Calculated properties

vanadium pentafluoride (VF5) (space group P4/n); DD-PBE0; calculated band gap 7.46 eV
AuCaGa6 (space group P4/mmm), 20 GPa; HSE06; calculated band gap 0.00 eV
2H-SSeW (space group P6_3mc); HSE06; calculated band gap 0.00 eV; vs experiment: SSeW (P3m1): optical gap 1.89 eV (film, 1 layer, 4 K, reflectance contrast and photoluminescence)
BaGe2Mg2 (space group I4/mmm); LDA; calculated band gap 0.00 eV
α-krypton difluoride; DD-RSH-CAM; calculated band gap 8.36 eV
fluorite-type tin dioxide; HSE06+D3(BJ); calculated band gap 1.71 eV; vs experiment: SnO2 (P42/mnm): band gap 3.5 eV (n-type electrode)
PtSe3TaTe (space group Cm), +2% (100) biaxial strain, out-of-plane dimension fixed; rev-vdW-DF2; calculated band gap 0.00 eV
Cu3As2O8 (space group P-1), -2.25% uniaxial strain along [100], other dimensions held; r2SCAN (remark: not the ground state); calculated band gap 0.80 eV